Computed values

formula  space group  system  method  remark  result  observed
TaCl2Br2  Cm  at 3 GPa  HSE  -  calculated lowest direct band-gap energy E_dir 1.927 eV  -
CuInPCl  I212121  -  MACE-MPA-0 (machine-learned potential)  -  mean atomic volume 25.0 Å³ per atom  -
CaMgZn4As4  P2/m  +2.25% shear strain between [100] and [010]  HSE  -  calculated energy band gap 0.76 eV  -
MgSiO3 ilmenite  -  -  GGA-PBE  -  calculated energy band gap 6.54 eV  MgSiO3 (enstatite, Pbca): band gap = 8.8 eV (300 K, normal-incidence specular reflectance)
Na2LaNdO4  I-4m2  -  MACE-MPA-0 (machine-learned potential)  -  mean atomic volume 16.2 Å³ per atom  -
K2AgBiSb2  P-4m2  -  GGA-PBEsol  -  a 4.905 Å; c-axis lattice parameter 8.235 Å; ρ_calc 5.352 g/cm^3; average nearest-neighbor distance ⟨d_NN⟩ 3.231 Å  -
ordered Sn0.75Ge0.25O2  Cmmm  -  GGA-PBEsol  -  relative energy vs. Immm ordering -4.943 meV atom⁻¹  -
Ti4VCN4  R3m  -1% uniaxial strain along [0001]  GGA-PBE  -  mean atomic volume 9.5 Å³ per atom  -
orthorhombic BaTiO3  -  -0.8% biaxial strain in the (001) plane  GGA-PBEsol  -  E_strain 2.048 meV atom⁻¹; average in-plane stress (tensile positive) -2.964 GPa  -
Al4PAs2Sb  Cm  on the lattice of Ga4PAs2Sb  HSE  -  calculated energy band gap 1.51 eV  -
Sr2BiNbO6  P4/mmm  -  GGA-PBE  -  heat of formation -2.25 eV/atom  -
InGa2P3  P63mc  -  SevenNet-l3i5+D3(BJ) (machine-learned potential)  -  Hill-averaged shear modulus G_H 33.14 GPa; VRH Young's modulus 85.60 GPa; second-order elastic constant C11 111.8 GPa; second-order elastic constant C12 43.61 GPa; second-order elastic constant C13 40.41 GPa; second-order elastic constant C33 146.1 GPa  -
ordered AgSn0.5Si0.5  Pmn21  -  r²SCAN  -  heat of formation 0.29 eV/atom  -
HfZr2TaSe8  P2/m  -3.6% uniaxial strain along [001]  PBE+D3(BJ)  -  maximum first-shell bond length around selenium 2.674 Å; mean ε_trans 0.366 %  -
Ni  -  -  GGA-PBEsol  -  Debye temperature from elastic constants 511.3 K  Debye temperature = 450 K (fcc)
InGa5P6  P3m1  +1.8% shear strain between [1-100] and [11-20]  r²SCAN  -  calculated energy band gap 1.19 eV  -
NaAgCl2  P4/mmm  +0.8% biaxial strain in the (110) plane  GW (G0W0@PBE)  -  calculated energy band gap 2.91 eV  -
Co2AgCu  Cm  -  r²SCAN  doubtful: it includes the strain energy of another functional's geometry  heat of formation 0.32 eV/atom  -
Sr2TiSnO6  I4/m  +2% uniaxial strain along [001]  GGA-PBE  -  E_strain 3.265 meV atom⁻¹; tension-positive uniaxial stress 4.077 GPa  -
SmAsO4  I41/a  -3.6% uniaxial strain along [100]  GGA-PBEsol  -  highest spin magnetic moment among all atomic sites 4.959 μ_B; E_strain 5.910 meV atom⁻¹; tension-positive uniaxial stress -4.554 GPa  -
ordered Ga0.8Al0.2As  I-4  -2.4% biaxial strain in the (001) plane  HSE  -  calculated energy band gap 1.70 eV  Ga0.8Al0.2As (alloy, F-43m): band gap = 1.76 eV (film, low temperature, -400 mV bias, photocurrent onset)
Ga3Al2InSb6  Cm  -0.8% uniaxial strain along [100]  GGA-PBEsol  -  mean atomic volume 23.4 Å³ per atom  -
W2ReMoO8  -  sheet, +0.75% biaxial strain in its plane  GGA-PBEsol  -  work function Φ 4.87 eV  -
CaF2  Fm-3m  +6.75% shear strain between [001] and [110]  r²SCAN  without LO-TO splitting  top zone-centre optical mode 336 cm⁻¹  unstrained CaF2 (fluorite, Fm-3m): highest zone-centre phonon = 323 cm⁻¹ (single crystal, 300 K, Raman spectroscopy)
antiperovskite Sc3InC  -  -  RPBE  -  incompressibility 92 GPa  -
B1 CsBr  -  -  r²SCAN  -  incompressibility 12 GPa  CsBr (Pm-3m): bulk modulus = 15.8 GPa
MgTeO4  Cmcm  -  GGA-PBEsol  doubtful  hole conductivity effective mass (directional harmonic mean) 2.608 mₑ  -
Nb3Zn  Pmm2  -  GGA-PBEsol  -  heat of formation 0.14 eV/atom  -
CoPdSi2  Pmc21  on the lattice of PtPdSi2  DFT-LDA  -  average nearest-neighbor distance ⟨d_NN⟩ 2.351 Å; average of the 10 shortest interatomic distances from the Co site 2.589 Å  -
HfTi2NbN4  Pmm2  at 6 GPa  MACE-MPA-0 (machine-learned potential)  -  mean atomic volume 10.3 Å³ per atom  -
ZrNbO4  P4/mmm  +1.12% shear strain between [110] and [001]  optB88-vdW  -  DOS within ~0.2 eV of E_F 0.725 states/eV per atom  -
C15 ScAl2  Fd-3m  +1.5% biaxial strain in the (001) plane  r²SCAN  without LO-TO splitting  top zone-centre optical mode 456 cm⁻¹  -